DFT results

| Compound | Space group | System | Functional | Remark | Result | experiment |
|---|---|---|---|---|---|---|
| Ga4PAsSb2 | P3m1 | - | DFT-PBEsol | doubtful | elastic constant C44 28.20 GPa; Poisson's ratio (Hill average) 0.332; Vickers hardness (empirical estimate) 3.466 GPa; longitudinal speed of sound in a polycrystal 4.176 km/s; transverse speed of sound in a polycrystal 2.093 km/s; elastic Debye temperature 239.4 K | - |
| anatase TiO2 | I4_1/amd | under biaxial strain of -1% in the (001) plane | PBEsol+D3(BJ) | - | static dielectric constant 40.6 | unstrained TiO2 (anatase, I41/amd): static permittivity 31 (average over directions) |
| chalcopyrite MgSiN2 | - | - | SevenNet-0+D3(BJ) (machine-learned potential) | - | formation energy -1.32 eV/atom | - |
| L10 AuCu | P4/mmm | at 1.5 GPa | PET-OMat-S (machine-learned potential) | - | volume 14.7 Å³/atom | AuCu (P4/mmm) at ambient pressure: volume 14.39 Å³/atom (diffraction) |
| SnZn2GeO6 | R3 | - | revPBE | - | calculated smallest direct gap 1.395 eV | - |
| AgKO | I4/mmm | shear strain of +3% between the [110] and [001] directions | HSE06@PBE | - | calculated smallest direct gap 2.966 eV | - |
| FeCuSi2 | Pmn21 | - | PET-OMat-S (machine-learned potential) | doubtful: it relaxed to a cell whose proportions differ from the given one's by over 8% | bulk modulus 145 GPa | - |
| D022 VNi3 | I4/mmm | at 4 GPa | DFT-PBE | - | resistivity times mean free path, ρλ (in the basal plane) 11.80 10⁻¹⁶ Ω m²; resistivity times mean free path, ρλ (along c) 12.05 10⁻¹⁶ Ω m² | - |